DFT results

Q: What does r²SCAN+rVV10 with independent particles and HSE06's gap, where absorption reaches 1 per μm give for the rubidium lithium beryllium telluride RbLiBeTe$_2$ (Cmme) (gap: HSE06, wavelength: 589, thickness: 500) (remark: by direct transitions alone, 0.62 eV above the indirect gap)?
A: The absorption onset (α = 1 μm⁻¹) is 3.75 eV.

Task: estimate the Meep, on r²SCAN+U with the gap of HSE06 result for Y2FeGaO6 (P21/c) (gap: HSE06, wavelength: 256, period: 103, width: 31, height: 155).
Answer: WGP ER (λ = 256 nm) 10.6 dB and wire-grid polarizer transmittance at 256 nm 69 %

Task: estimate the DFT-r2SCAN result for AsMgPSi(221) (Cc).
Answer: surface energy 0.8 J m⁻²

Q: What does r²SCANh give for Cu2HgSiSeS3 (Pmn21)?
A: The total (electronic + ionic) dielectric constant is 12.

Q: What does rev-vdW-DF2 give for α-Sm (R-3m) (remark: 4f levels left out)?
A: The theoretical VBM–CBM gap is 0.0 eV.
As measured, it has a band gap of 0 eV (α, a metal, no gap).

Task: estimate the phonons at Γ and the response to a field (r²SCAN) result for rhombohedral Lu$_6$MoO$_{12}$ (temperature: 900, bands: hse06, carriers: electrons, doping: 19).
Answer: ε$_{static}$ as supplied to AMSET 30.1 and ħω_po 63 meV

Q: What does DFT-r2SCAN give for Ni$_{12}$Ga$_3$Sn intermetallic (P4/mmm)?
A: The E$_f$ is -0.2 eV per atom.

Task: estimate the DFT-r2SCAN result for a (101)-oriented surface of bismuth scandium oxide BiSc$_2$O$_2$ (I4/mmm).
Answer: vacuum work function 4.0 eV

Q: What does DFT-r2SCAN give for orthorhombic RbCuZrTe3 (No. 63)?
A: The atomic volume is 31 Å³/atom.

Task: estimate the DFT-HSE06 result for Ge$_2$SeTe (R$\bar{3}$m).
Answer: theoretical VBM–CBM gap 0.5 eV

Task: estimate the r²SCAN, quasi-harmonic to first order result for Cu$_2$S$_2$Se$_2$SnZn (Fmm2).
Answer: average linear CTE at room temperature (r2SCAN) 9.7 10⁻⁶/K, mean linear CTE (300–1000 K, r2SCAN) 10.5 10⁻⁶/K, Grüneisen γ (300 K, r²SCAN) 1.11 and (∂P/∂T)_V at room temperature (r2SCAN) 2.00 MPa/K

Q: What does DFT-r2SCAN give for the bismuth rhodium telluride BiRhTe (P2$_1$3) (temperature: 600, carriers: electrons, doping: 19)?
A: The fraction of electron scattering due to polar phonons in the pure crystal at 600 K is 88 %, the polar optical phonon scattering rate of electrons in the pure crystal at 600 K is 26.3 per ps, the deformation potential Ξ of the conduction band is 2.4 eV and the high-frequency dielectric constant used as input to AMSET is 31.9.

Q: What does DFT-r2SCAN give for the barium zirconium nitride BaZrN$_2$ (P4/nmm)?
A: The E$_f$ is -1.5 eV per atom.

Task: estimate the DFT-r2SCAN result for CsGaS$_2$-mC16(130).
Answer: surface energy 0.2 J m⁻²

Q: What does DFT-r2SCAN give for the copper gallium aluminum selenide Cu$_2$GaAlSe$_4$ (I$\bar{4}$)?
A: The rigidity modulus is 32 GPa and the Young's modulus of elasticity is 83 GPa.

Q: What does DD-r²SCANH with spin-orbit coupling give for Th3P4-type hafnium(IV) nitride?
A: The energy by which the lowest direct gap exceeds the band gap with the DD-r2SCANH functional is 0.00 eV.

Task: estimate the DFT-r2SCAN result for double perovskite Ba$_2$O$_6$ScTa (Fm$\bar{3}$m).
Answer: largest eigenvalue of κ$_{lat}$ (r2SCAN, phonon BTE, T = 300 K) 7.54 W/(m·K)

Q: What does Boltzmann equation in r²SCAN+U, with Mn's mass set to 24.3 give for MnAl2O4 spinel (Fd-3m) (temperature: 300, mass of: Mn, mass: 24.3) (remark: without scattering by spins)?
A: The directionally averaged κ$_L$ at room temperature from the r2SCAN+U phonon BTE with one element's mass altered is 22.14 W/(m·K), the κ$_L$ along the highest-κ$_L$ direction with one element's mass modified (BTE, r²SCAN+U, 300 K) is 22.14 W/(m·K), the smallest principal value of the lattice thermal conductivity tensor at room temperature from the Boltzmann transport equation with r²SCAN+U and a modified mass for one element is 22.14 W/(m·K), the ratio of highest to lowest directional lattice thermal conductivity at room temperature from the Boltzmann transport equation with r2SCAN+U and a modified atomic mass for one element is 1.00, the average κ$_L$ without isotope scattering at room temperature (r2SCAN+U BTE, one element's mass changed) is 22.18 W/(m·K) and the κ$_L$ along a at room temperature (r2SCAN+U BTE, one element's mass changed) is 22.14 W/(m·K).

Task: estimate the r²SCAN+rVV10 result for the strontium molybdenum nitride Sr$_5$Mo$_2$N$_7$ (P$\bar{1}$).
Answer: rigidity modulus 36 GPa and Young's modulus of elasticity 92 GPa

Q: What does PBEsol, for the best-conducting or the mean polarisation give for NaCl-type protactinium monocarbide (wavelength: 555, thickness: 200) (remark: above a zero of ε1 at 1.87 eV that is too damped to count)?
A: The lowest plasmon excitation energy (polarization-averaged or polarized along the best-conducting direction) is 5.31 eV.

Q: What does DFT-r2SCAN give for a (001)-oriented surface of titanium nitride Ti$_4$N (C2/m)?
A: The vacuum work function is 4.2 eV.

Q: What does G₀W₀@r²SCAN, with spin-orbit coupling where it matters, averaged at 300 K, over all directions give for GeIn$_2$S (I$\bar{4}$2d)?
A: The average effective mass of holes in one-shot GW is 1.17 m0.

Task: estimate the r²SCANh result for the indium gallium nitride InGaN$_2$ (I$\bar{4}$2d).
Answer: theoretical VBM–CBM gap 1.4 eV
When In0.5Ga0.5N (alloy, wurtzite, P63mc) is measured, the band gap is 1.75 eV (film, 295 K, optical absorption).

Task: estimate the r²SCAN+rVV10 result for the calcium yttrium mercury telluride CaY$_4$Hg$_2$Te$_2$ (Cmce).
Answer: magnetic moment per atom 0.0 μ_B/atom